{"compound": "zircon dysprosium vanadate", "method": "r2SCAN+D3", "B_0 [GPa]": 149, "measured": "bulk modulus = 140 GPa (from the elastic constants)"}
{"compound": "indium phosphide", "method": "PBE0", "static k value": 12, "measured": "static permittivity = 12.1 (300 K)"}